{"formula": "neutral OV in zinc-blende SiC at a lattice strain of (+0.8, +0.8, 0)%", "xc": "VASP (PBE, k-mesh)", "zero-phonon line energy [eV]": 1.001, "Stark difference dipole along z [D]": -1.19}
{"formula": "Li3O4Ta", "sg": "P2/c", "xc": "HSE06", "theoretical lowest direct bandgap [eV]": 6.16, "experiment": "Li3O4Ta (alloy, Fm-3m): smallest direct gap = 4.95 eV (diffuse reflectance)"}
{"formula": "Be2Ga2S5", "sg": "P-4", "case": "phosphorus replacing sulfur", "xc": "the study of a defect (r2SCAN+rVV10, against HSE06's band edges, with one trapped carrier's self-interaction removed)", "defect formation enthalpy at mid-gap EF under the growth conditions most favourable to the defect [eV]": -0.09}
{"formula": "MoV(001)", "sg": "P4/nmm", "xc": "PBE", "surface energy γ [J/m2]": 3.2}
{"formula": "Pt3Te2(10-11)", "sg": "R32", "xc": "r2SCAN", "workfunction [eV]": 4.5}
{"formula": "B4IrSc", "sg": "Immm", "xc": "r2SCAN", "ρ [g/cm3]": 8.38, "ΔE vs. competing phases [meV per atom]": 295, "cohesive energy [eV per atom]": 6.33, "N(EF) [per eV per atom]": 0.21}
{"formula": "SiGe3 on SiGe at +2.2% strain, with Ga–Sb pairs", "xc": "PBEsol", "absolute value of the barrier strain [%]": 1.10}
{"formula": "PbTiF6", "sg": "R-3m", "xc": "r2SCAN", "theoretical lowest direct bandgap [eV]": 4.87}
{"formula": "AgBaP(10-12)", "sg": "P6_3/mmc", "xc": "r2SCAN", "surface energy γ [J/m2]": 0.7}
{"formula": "BKO4Si", "sg": "P-6", "xc": "r2SCAN", "magnetic moment per atom [Bohr magnetons per atom]": 0.0}
{"formula": "CNd2O5", "sg": "Cmcm", "xc": "r2SCAN", "heat of formation [eV per atom]": -3.0}
{"formula": "ReO3-type AlF3(111)", "xc": "r2SCAN+rVV10", "surface energy γ [J/m2]": 1.2}
{"formula": "TmNi4In", "sg": "F-43m", "case": "(100) surface", "xc": "RPBE", "oxygen adsorption energy calculated with the RPBE functional [eV]": -0.68}
{"formula": "SrNiSi", "sg": "Pnma", "case": "(101) surface, no spin", "xc": "r2SCAN", "workfunction [eV]": 2.2}
{"formula": "KPt(110)", "sg": "Cmcm", "xc": "PBE", "workfunction [eV]": 2.1}
{"formula": "HfSeTi", "sg": "P4/nmm", "xc": "HSE06", "theoretical energy gap [eV]": 0.0}
{"formula": "AlNi2Pt6", "sg": "P-31m", "xc": "PBE", "theoretical energy gap [eV]": 0.0}
{"formula": "Sr2Ir2Al", "sg": "C2/c", "xc": "PBE", "magnetic moment per atom [Bohr magnetons per atom]": 0.0}
{"formula": "VP", "sg": "Fm-3m", "case": "(100) surface", "xc": "r2SCAN+rVV10", "workfunction [eV]": 4.7}
{"formula": "Th2Ni", "sg": "I4/mcm", "xc": "PBE", "atomic volume [A^3/atom]": 25}
{"formula": "HfW", "sg": "Pm-3m", "xc": "PBE", "atomic volume [A^3/atom]": 19}
{"formula": "GeHgMgS4", "sg": "I-4", "xc": "r2SCAN+rVV10", "ρ [g/cm3]": 4.42, "cohesive energy [eV per atom]": 3.40}
{"formula": "beryllium-doped GaAs containing 40 mol% GaP, with a dopant concentration of 10^16.87 cm⁻³, grown at 770 °C and anion share 0.5", "xc": "HSE (33% exact exchange) defect energies in mass action", "remark": "an upper limit", "base-10 logarithm of the compensating charge per cubic centimeter": 12}
{"formula": "AcAg2Lu", "sg": "Fm-3m", "xc": "r2SCAN", "atomic volume [A^3/atom]": 27}